With DD-r2SCANH with spin-orbit coupling, we obtain for monoclinic TaCl₄ (C2/m) a calculated energy gap of 3.03 eV.
With HSE06 hybrid DFT, we obtain for trigonal TlHgSi₅As₃ (P3m1) a calculated energy gap of 0.15 eV.
With HSE06 hybrid DFT, we obtain for NaTaN2 (R-3m) a calculated energy gap of 2.25 eV.
With r2SCANh, we obtain for rhombohedral SnMgLu₂O₆ (R3) a calculated energy gap of 5.09 eV.
Calculations on tetragonal TlKH₄ (I4₁/a) with HSE06 hybrid DFT yield a calculated energy gap of 3.94 eV.
With HSE06 hybrid DFT, we obtain for Ag2NiCl6 (C2/m) a calculated energy gap of 0.24 eV.
In experiments on Cd2CaP2 (P-3m1), the band gap is 1.58 eV (powder, photoluminescence). With r2SCAN meta-GGA, we obtain for trigonal Cd₂CaP₂ (P3̄m1) a calculated energy gap of 1.34 eV.
In experiments on BaZn2As2 (tetragonal ThCr2Si2-type (beta), I4/mmm), the band gap is 0.23 eV (ceramic, four-probe dc conductivity). With HSE06 hybrid DFT, we obtain for alpha-BaZn2As2 (Pnma) a calculated energy gap of 0.73 eV.
Experimentally, BiOF (P4/nmm) has a band gap of 3.4 eV. Calculations on tetragonal BiOF (I4₁22) with HSE06 hybrid DFT yield a calculated energy gap of 4.71 eV.
Calculations on orthorhombic Yb₂BO₃F (Amm2) with r2SCAN meta-GGA yield a calculated energy gap of 0.00 eV.
Calculations on monoclinic Al₈Ti₄Sc (C2/m) with r2SCAN meta-GGA yield a calculated energy gap of 0.00 eV.
Experimentally, MgSiN2 (Pna21) has a band gap of 5.6 eV (X-ray emission and absorption). With DD-r2SCANH, we obtain for chalcopyrite MgSiN2 (I-42d) a calculated energy gap of 5.78 eV.
Experimentally, CuP2 (P21/c) has a band gap of 1.51 eV (optical absorption edge at room temperature). Calculations on monoclinic CuP₂ (P2₁/c) with DD-r2SCANH with spin-orbit coupling yield a calculated energy gap of 1.35 eV.
With HSE06 hybrid DFT, we obtain for monoclinic HgTl₄SeS₂ (Cc) a calculated energy gap of 0.98 eV.
Experimentally, RuSi4P4 (P1) has an optical gap of 1.9 eV (at an unstated temperature, by diffuse reflectance). With HSE06 hybrid DFT, we obtain for monoclinic RuSi₄P₄ (Cc) a calculated energy gap of 1.92 eV.
With r2SCAN meta-GGA, we obtain for orthorhombic NpBaO₃ (Pnma) a calculated energy gap of 1.63 eV.
With r2SCAN+U, we obtain for monoclinic TiU₂O₆ (C2/c) a calculated energy gap of 1.45 eV.
Calculations on tetragonal TlPt₂Ba₅ (I4/mcm) with r2SCAN meta-GGA yield a calculated energy gap of 0.00 eV.
Calculations on orthorhombic TiLaO₂N (Imma) with HSE06 hybrid DFT yield a calculated energy gap of 2.07 eV.
With HSE06 hybrid DFT, we obtain for monoclinic VTaH₂Se₄ (Pm) a calculated energy gap of 1.53 eV.
Calculations on AgBiSe2 (P-3m1) with HSE06 hybrid DFT yield a calculated energy gap of 0.83 eV.
Calculations on rhombohedral Zr₂Cs₃Br₉ (R3m) with HSE06 hybrid DFT yield a calculated energy gap of 1.43 eV.
With r2SCAN0, we obtain for tetragonal ZrCd₂F₈ (I4̄2m) a calculated energy gap of 8.16 eV.
With r2SCAN meta-GGA, we obtain for tetragonal Al₄IrRh₂Ni (P4/mmm) a calculated energy gap of 0.00 eV.